First-principles data

1. nickel disilicide (space group I4/mcm): WC calculated energy gap 0.00 eV
2. ZrAuZn (space group I4mm): DFT-HSE06 calculated energy gap 0.00 eV
3. Li2O (space group Fm-3m), +4.5% uniaxial strain along [001]: DFT-HSE06 calculated energy gap 6.47 eV [experiment: unstrained Li2O (Fm-3m): band gap = 8.0 eV (single crystal)]
4. HfV3N2 (space group Amm2): DFT-r2SCAN calculated energy gap 0.00 eV
5. TiSi2-type titanium digermanide: MS2 calculated energy gap 0.00 eV [experiment: band gap = 0 eV (metallic, no gap)]
6. SbP3O4F4 (space group P1), lattice fixed to that of SbAs3O4F4: rVV10 calculated energy gap 3.07 eV
7. InSc3SeTe5 (space group R3m): sX-LDA calculated energy gap 0.56 eV
8. 2H-tungsten(IV) sulfide, under +1.2% shear between [0001] and [11-20]: HSE06+D3(BJ) calculated energy gap 1.56 eV [experiment: unstrained WS2 (2H, P63/mmc): band gap = 1.3 eV (indirect)]
9. MgHfN2 (space group R-3m): DD-PBE0 calculated energy gap 2.07 eV
10. Hf2Zr2O (space group P4/mmm): DFT-r2SCAN calculated energy gap 0.00 eV
11. ordered Hf0.2Zr0.8Se2 (space group P-3m1), uniaxial strain ∥ [11-20]: +3%, transverse dimensions constant: PBE0-1/3 calculated energy gap 2.15 eV
12. VZn3 (space group P6_3/mmc): DFT (LDA) calculated energy gap 0.00 eV
13. chalcostibite copper antimony disulphide (space group Pnma), -2.4% strain applied along the [010] axis: DFT-HSE06 calculated energy gap 1.75 eV [experiment: unstrained CuSbS2 (Pnma): band gap = 1.4 eV (powder, diffuse reflectance)]
14. BaSr2CaSe4 (space group P2/m), uniaxial strain ∥ [100]: -3%, transverse dimensions constant: DD-RSH-CAM calculated energy gap 3.45 eV
15. magnesium carbodiimide (space group R-3m), biaxial ε∥ = +0.75%, (0001) plane: HSE12 calculated energy gap 5.58 eV
16. Zn3Pb3Se5Te (space group P3m1), on the lattice of Zn3Hg3Se5Te: GW (G0W0 from r2SCAN) calculated energy gap 0.91 eV
17. Co2MnFe (space group P4/mmm): r2SCAN+rVV10 calculated energy gap 0.00 eV
18. arsenious oxide (space group Pnma): HSE06+D3(BJ) calculated energy gap 3.44 eV [experiment: As2O3 (phase not stated): band gap = 4.0 eV]
19. Lu2BiSbO6 (space group R3): DFT-HSE06 calculated energy gap 3.99 eV
20. Ag2CdSnTe4 (space group I-42m): revTPSS calculated energy gap 0.00 eV
21. yttrium orthoniobate (space group I4_1/amd): DFT-r2SCAN calculated energy gap 4.58 eV [experiment: YNbO4 (C2/c): optical gap = 4.4 eV (luminescence excitation spectrum)]
22. ScZr4NbSi4 (space group P4/m): r2SCAN+SOC calculated energy gap 0.00 eV
23. NiAs-type scandium monotelluride, biaxial ε∥ = +1%, (11-20) plane: DFT-HSE06 calculated energy gap 0.00 eV
24. Sc2ZnAl (space group Pmma): DFT (LDA) calculated energy gap 0.00 eV